In the lab, ZrPd3 (P63/mmc) shows a volume of 15.74 Å³/atom (diffraction). According to RPBE, D024 ZrPd3 (P6_3/mmc, no. 194) has a volume of 17 Å³/atom.